Computed values

formula & symmetry & case & method & remark & result & observed \\
\hline
tetragonal SrYFe2O5 & #123 & - & HSE06 & - & theoretical band gap 0.0 eV & - \\
NaBiHf2O6 & C2/m & - & HSE06 & - & mean distance from the Hf site to its 5 nearest neighbours 2.040 Å & - \\
tetragonal TaMnPd2 & #139 & - & PBEsol & not the ground state & density 12.87 g/cm³; mean distance to the nearest neighbour 2.702 Å; lattice constant a 3.822 Å; lattice constant c 7.930 Å; mean distance from the Pd site to its 12 nearest neighbours 2.737 Å & - \\
trigonal Sr3MgFe2O9 & #164 & -4.5% biaxial strain in the (0001) plane, other dimensions held & LAK & - & electron effective mass 0.64 electron masses & - \\
triclinic CsS3 & #2 & - & PBEsol & - & volume 30 Å³ per atom & volume 30.64 Å³/atom (diffraction) \\
rhombohedral Al2HfVN4 & #160 & - & PET-OMat-S (machine-learned potential) & - & volume 9 Å³ per atom & - \\
BaSi2 & P4332 & at 1.5 GPa & LDA & - & volume 24 Å³ per atom & BaSi2 (P-3m1) at ambient pressure: volume 25.20 Å³/atom (diffraction) \\
orthorhombic HgMg2ZnTe4 & #25 & - & MS1 & - & formation energy -0.6 eV per atom & - \\
orthorhombic Sr2PtPdPb4 & #38 & - & PET-MAD-S 1.6 (machine-learned potential) & - & lowest optical phonon at the zone centre (negative if imaginary) 38.88 cm⁻¹ & - \\
rhombohedral BaAl2ZrO6 & #155 & - & LAK & - & volume 11 Å³ per atom & - \\
tetragonal plutonium oxyfluoride & #129 & - & PBEsol+SOC & - & largest spin moment on one atom 4.639 μB; largest orbital moment on one atom, in size 2.767 μB & - \\
tetragonal MnNi2Al3 & #123 & - & SevenNet-l3i5 (machine-learned potential) & not the ground state & volume 12 Å³ per atom & - \\
Hf3GeN & Cmcm & - & r²SCAN & - & lattice constant a 3.422 Å; lattice constant b 11.03 Å; lattice constant c 8.490 Å; density 12.89 g/cm³; mean distance to the nearest neighbour 2.338 Å; shortest distance from N to its first shell of neighbours 2.211 Å & - \\
Ta7Co6 μ phase & - & -0.5% biaxial strain in the (0001) plane & r²SCAN & - & volume 14 Å³ per atom & - \\
half-Heusler HfPtPb & - & - & r²SCAN & - & electron effective mass 0.73 electron masses & - \\
orthorhombic YWP3 & #63 & - & SevenNet-l3i5 (machine-learned potential) & doubtful: it relaxed to a cell whose proportions differ from the given one's by over 8% & formation energy -0.5 eV per atom & - \\